compound & space group & experiment & method & average volume per atom [Å^3/atom] \\
\hline
triclinic KGeTaO₅ & P1̄ & KGeTaO5 (Pna21): volume 15.31 Å³/atom (diffraction) & r²SCAN & 13.4 \\
trigonal BaAl₂C₂ & P3̄m1 & - & r2SCANh & 15.2 \\